DFT results

With r²SCAN, we obtain for RhAg3Cu4 in P2/m a shortest Ag–neighbor distance in the first coordination shell of 2.622 angstrom and a longest Ag–X distance (X = first-shell neighbor) of 2.826 angstrom.
Calculations on Fe2MnPd in Fm-3m with revTPSS yield a net spin moment of 2.39 Bohr magnetons per atom.
With PBEsol+SOC, we obtain for Ga2Gd in P6/mmm a net spin moment of 2.37 Bohr magnetons per atom.
With PBEsol, we obtain for In4N3P in Pm a cell volume per atom of 17.6 A^3/atom.
Calculations on Hg2MgTe6Zn3 in Pmm2 (at 4 GPa) with r²SCAN yield a cell volume per atom of 29.3 A^3/atom.
Calculations on tetragonal LiO2Y with B1WC yield a calculated energy gap of 5.73 eV.
With PBEsol, we obtain for GdInS2 in R-3m a reciprocal of the direction-averaged inverse hole effective mass of 0.252 m0.
In experiments on unstrained Ge2N2O (Cmc21), the volume is 13.68 Å³/atom (diffraction). Calculations on Ge2N2O in Cmc2_1 (uniaxial strain ∥ [100]: -0.75%) with PBEsol yield a cell volume per atom of 13.9 A^3/atom.